Q: What does PBE0@PBE give for SnZr₂Hf₂S₁₀ [No. 164] (biaxial ε∥ = +1.5%, (0001) plane)?
A: The theoretical smallest direct gap is 3.168 eV.

Task: estimate the HSE06 result for TiCs₂Cl₃Br₃ [No. 160] (at 4.5 GPa).
Answer: theoretical smallest direct gap 2.595 eV

Measurements on unstrained HfO2 (monoclinic, P21/c) find a smallest direct gap of 5.61 eV (powder, 300 K, diffuse reflectance).
Q: What does GW (G0W0 from PBE) give for t-HfO₂ (biaxial ε∥ = -3%, (110) plane)?
A: The theoretical smallest direct gap is 6.111 eV.

Q: What does HSE06+D3(BJ) give for Zn₂CdMgS₄ [No. 156] (+1.5% biaxial strain parallel to (0001), zero out-of-plane strain)?
A: The theoretical smallest direct gap is 2.744 eV.

Q: What does HSE06 give for SrFCl [No. 216]?
A: The theoretical smallest direct gap is 7.986 eV.

Task: estimate the SCAN result for TiHfO4 [Cmmm].
Answer: theoretical smallest direct gap 2.653 eV

Q: What does PBE give for Al₂ScInN₄ [No. 156] (at 6 GPa)?
A: The theoretical smallest direct gap is 1.699 eV.

Q: What does PBE give for AlInCu₂O₄ [No. 164] (biaxial ε∥ = +1.6%, (0001) plane)?
A: The theoretical smallest direct gap is 1.373 eV.

Task: estimate the PBE0@PBE result for a 2D form of BiSbSe₃.
Answer: theoretical smallest direct gap 1.902 eV

Task: estimate the PBE result for ordered Cd₀.₅Zn₀.₅S [No. 156] (+2% strain applied along the [0001] axis).
Answer: theoretical smallest direct gap 1.250 eV

Task: estimate the HSE06@PBE result for In₇Te₁₀ [No. 155] (+2.4% biaxial strain parallel to (112̄0), zero out-of-plane strain).
Answer: theoretical smallest direct gap 1.719 eV

Task: estimate the PBEsol0 result for KNaSe [P4/nmm].
Answer: theoretical smallest direct gap 3.746 eV

Task: estimate the HSEsol result for BTiN₂Cl [No. 119].
Answer: theoretical smallest direct gap 2.470 eV

Q: What does PBE give for HfSc₂CaO₆ [No. 155]?
A: The theoretical smallest direct gap is 2.905 eV.

As measured, BN (hexagonal (layered), P63/mmc) has a smallest direct gap of 6.42 eV (film, 300 K, photocurrent excitation spectroscopy).
Task: estimate the PBE0 result for BN [No. 187].
Answer: theoretical smallest direct gap 6.585 eV

Q: What does GW (G0W0 from PBE) give for ordered W₀.₅Mo₀.₅Te₂ [No. 187]?
A: The theoretical smallest direct gap is 1.288 eV.

Measurements on unstrained LiCl (rock salt, Fm-3m) find a band gap of 9.4 eV (mostly low-temperature values).
Task: estimate the PBE0 result for LiCl [No. 186] (+0.8% strain applied along the [0001] axis).
Answer: theoretical smallest direct gap 8.044 eV

Task: estimate the HSE06@PBE result for K2NaCl3 [P-3m1] (-0.75% biaxial strain in the (0001) plane).
Answer: theoretical smallest direct gap 6.490 eV

Experiment gives unstrained SiO2 (P42/mnm) an optical gap of 8.75 eV (single crystal, 290 K, optical absorption threshold).
Task: estimate the HSE06@PBE result for α-quartz SiO₂ (biaxial ε∥ = -1%, (0001) plane).
Answer: theoretical smallest direct gap 8.139 eV

Task: estimate the HSE06@PBE result for ZrAl₂PbO₆ [No. 155].
Answer: theoretical smallest direct gap 4.241 eV

Task: estimate the optB88-vdW result for Sn₃MgO₄ [No. 99].
Answer: theoretical smallest direct gap 1.814 eV

Task: estimate the GW (G0W0 from PBE) result for ordered Ge₀.₅Si₀.₅S₂ [No. 82] (+1.5% strain applied along the [001] axis).
Answer: theoretical smallest direct gap 3.977 eV

Q: What does PBE give for InB₂N₃ [No. 8]?
A: The theoretical smallest direct gap is 2.526 eV.

Task: estimate the GW (G0W0 from PBE) result for Zr3GeO8 [Immm].
Answer: theoretical smallest direct gap 3.461 eV